Calculated properties

Nb3B4 in Immm, no. 71 | r2SCAN | average volume per atom 10 A^3/atom; vs measured: volume = 10.97 Å³/atom (diffraction)
SnNbS2Se2 in C2/m, no. 12 | HSE06+D3(BJ) | average volume per atom 22 A^3/atom